Sc2In2P3F3 (space group C2), +3% uniaxial strain along [010], other dimensions held by GW (G0W0@PBE) -> calculated smallest direct gap 1.467 eV
NiPt3Se4 (space group Fmmm), on the lattice of NiPt3S4 by DFT-HSE06 -> calculated smallest direct gap 1.085 eV
rhombohedral double perovskite Ba2BiO6Ta, at 6 GPa by WC -> calculated smallest direct gap 2.300 eV [experiment: Ba2BiO6Ta (R-3): band gap = 3.2 eV (film, 40 nm, optical absorption)]
AgGa2IS3 (space group Cm, no. 8) by DFT-PBEsol -> calculated smallest direct gap 0.973 eV
HfMgO5Ti (space group Cmc2_1, no. 36) by WC -> calculated smallest direct gap 3.324 eV
Cl2I2K2Mg (space group I4/mmm, no. 139) by MN12-SX -> calculated smallest direct gap 4.756 eV, median energy of the optical transitions 9.070 eV
Hg3Mg5S7Se (space group P3m1, no. 156) by DFT-PBEsol -> calculated smallest direct gap 0.612 eV
AsGa3PSb (space group P3m1, no. 156), +1% uniaxial strain along [0001] by DFT-HSE06 -> calculated smallest direct gap 0.274 eV
M'-O4TaY (space group P2/c, no. 13), +1.2% shear strain between [100] and [010] by BEEF-vdW -> calculated smallest direct gap 4.415 eV [experiment: unstrained O4TaY (C2/c): band gap = 5.0 eV (transmittance)]
AlCl6CsHg (space group P312, no. 149) by SCAN -> calculated smallest direct gap 3.251 eV
C10H10F4N2Pt (space group C2/m) by HISS -> calculated smallest direct gap 2.573 eV
LaLuO3 (space group Imma) by TPSS -> calculated smallest direct gap 3.794 eV [experiment: LaLuO3 (Pnma): optical gap = 5.6 eV (at an unstated temperature, on a single crystal)]
β-CCuNS (space group R3m, no. 160), -1% biaxial strain in the (10-10) plane by DFT-HSE06 -> calculated smallest direct gap 3.550 eV [experiment: CCuNS (rhombohedral beta-CCuNS, R3m): smallest direct gap = 3.84 eV (film, UV-vis absorption)]
Al2As7Ga3In2 (space group R3m, no. 160) by DFT-HSE06 -> calculated smallest direct gap 0.975 eV
Zr2Pd2InP (space group I-42d), +2.25% biaxial strain in the (100) plane, other dimensions held by GLLB-SC -> calculated smallest direct gap 0.448 eV
As2Ca3Cu3Sb (space group P-62m, no. 189) by LAK (remark: doubtful: the gap is so narrow that the bands may be crossed or inverted) -> calculated smallest direct gap 0.045 eV
C2H6Cl5SeTa (space group Cmc2_1, no. 36), -2% biaxial strain in the (001) plane by r2SCANh -> calculated smallest direct gap 3.207 eV
AuCs3PRb2Sb (space group R3m, no. 160) by DD-RSH-CAM -> calculated smallest direct gap 2.047 eV
F6In2Ti (space group P-3m1, no. 164) by DFT-HSE06 -> calculated smallest direct gap 4.026 eV
Ba3SnO4 (space group Amm2) by DFT-HSE06 -> calculated smallest direct gap 3.233 eV, median energy of the optical transitions 8.414 eV
CdMgS4Zn2 (space group I-42m, no. 121), +1.5% biaxial strain in the (001) plane by DFT-r2SCAN -> calculated smallest direct gap 2.551 eV
GeMg2SiSr2 (space group Pmc2_1, no. 26), on the lattice of Ba2Mg2SiGe by B3LYP -> calculated smallest direct gap 0.906 eV, median energy of the optical transitions 2.926 eV
Ag2SSe3SiZn (space group Cm, no. 8), +2.4% biaxial strain in the (001) plane, other dimensions held by DFT-HSE06 -> calculated smallest direct gap 1.790 eV
C2H5N3O3 (space group Cc), at 3 GPa by HSE06+D3(BJ) -> calculated smallest direct gap 4.655 eV
AlB3As4 (space group R3m), +2% uniaxial strain along [1-100] by HSE12 -> calculated smallest direct gap 1.737 eV
POCl3 (space group Pmn21), at 3 GPa by HSE06+D3 -> calculated smallest direct gap 6.447 eV, median energy of the optical transitions 12.03 eV
ORa (space group F-43m, no. 216) by DFT-PBEsol -> calculated smallest direct gap 2.666 eV
Ge2PbSeTe2 (space group I4/mmm, no. 139) by SOGGA11 -> calculated smallest direct gap 0.319 eV
C6H6Cl2N2O (space group P-1, no. 2) by DD-RSH-CAM -> calculated smallest direct gap 6.040 eV
BaBrHSe (space group P6_3mc, no. 186) by revTPSS -> calculated smallest direct gap 3.446 eV
hexagonal TeZn (space group P6_3mc, no. 186) by GW (G0W0@PBE) -> calculated smallest direct gap 2.276 eV [experiment: TeZn (P63mc): band gap = 2.3 eV (nanostructure, micro-photoluminescence of single nanowires at room temperature)]
thortveitite-type As2Mg2O7, +2% uniaxial strain along [010] by DFT-HSE06 -> calculated smallest direct gap 5.340 eV, hole mass (harmonic mean over directions) 1.370 m_e, median energy of the optical transitions 12.54 eV